Within DFT-r2SCAN, IrMg$_{6}$Pd$_{2}$ [No. 164] is found to have a bare plasma frequency ω$_{pl}$ of 5.26 eV, a v$_{F}$,rms of 7.39 ×10⁵ m/s, a ρ$_{0}$ × λ of 13.9 ×10⁻¹⁶ Ω m², a minimum plasma frequency of 5.01 eV, a Drude plasma energy (maximum over directions) of 5.38 eV and a ρλ product along the best axis of 13.5 ×10⁻¹⁶ Ω m².

HfNb2Ga [Cmcm] was studied in DFT-r2SCAN, where its compression modulus equals 151 GPa.

Within DFT-r2SCAN, V5W7 [C2/m] is found to have a N(E$_{F}$) including spin-orbit coupling of 0.61 per eV per atom and a cohesive energy including spin-orbit coupling of 6.43 eV per atom.

Within DFT-r2SCAN, Ca3AgAl3Ge2 [P-62m] is found to have an average Bader volume per Ca atom of 13.8 Å3, an average Bader volume per Ag atom of 30.1 Å3, an average Bader volume per Al atom of 16.5 Å3 and an average Bader volume per Ge atom of 34.0 Å3.

IrMoSiV [No. 216] was studied in DFT-r2SCAN, where its Si 3p orbital occupancy per atom equals 2.8 and its mean energy of the filled silicon 3p states measured from the Fermi level equals -5.01 eV.

Within r2SCAN+rVV10, Ba$_{8}$GaN$_{2}$ [No. 12] is found to have an elastic stiffness constant C$_{44}$ of 5.0 GPa, an elastic stiffness constant C$_{55}$ of 5.1 GPa, an elastic stiffness constant C$_{66}$ of 3.1 GPa, an elastic stiffness constant C$_{15}$ of 0.7 GPa, an elastic stiffness constant C$_{25}$ of -0.5 GPa and an elastic stiffness constant C$_{35}$ of 0.6 GPa.

Cl$_{6}$CoTlV [No. 5] was studied in r2SCAN+U+rVV10 shifted to the HSE06 gap, where its energy at which direct absorption first reaches 1 per micrometre equals 2.87 eV, its calculated absorption onset energy minus bandgap equals 0.13 eV, its energy at which direct absorption first reaches 10 per micrometre equals 4.22 eV, its optical absorption coefficient for vertical transitions at a wavelength of 589 nm equals 0.00 per μm and its limiting efficiency of a 0.5-micrometre-thick solar cell based on the direct absorption spectrum equals 5.6 %.

Ba6Sr2NiRh [Fm-3m] was studied in DFT-r2SCAN, where its average Bader volume per Ba atom equals 41.5 Å3, its average Bader volume per Sr atom equals 80.6 Å3, its average Bader volume per Ni atom equals 39.3 Å3 and its average Bader volume per Rh atom equals 43.7 Å3.

In experiments on C5H18B9N (P-1), the volume is 9.06 Å³/atom (160 K, diffraction). C$_{5}$H$_{18}$B$_{9}$N [No. 2] was studied in r2SCAN+rVV10, where its volume equals 8.6 Å³/atom.

Within DFT-r2SCAN, H$_{3}$O$_{6}$P$_{2}$Rb [No. 2] is found to have a ratio of bulk modulus to shear modulus of 2.20, a longitudinal acoustic velocity of 3.63 km/s, a transverse speed of sound of 1.93 km/s, a mean acoustic wave velocity of 2.16 km/s, a Debye temperature θ$_{D}$ of 271 K and a theoretical minimum κ$_{L}$ of 0.74 W/mK.

Co2FeF6 [C2/m] was studied in r2SCAN+U, where its compression modulus equals 100 GPa.

Ge$_{2}$InKO$_{6}$ [No. 15] was studied in r2SCAN shifted to the HSE06 gap, where its long-wavelength refractive index equals 1.76, its optical permittivity ε$_{opt}$ equals 3.11, its n(589 nm) equals 1.79, its long-wavelength refractive-index anisotropy equals 0.023, its optical anisotropy Δn (589 nm) equals 0.024 and its reciprocal dispersive power equals 42.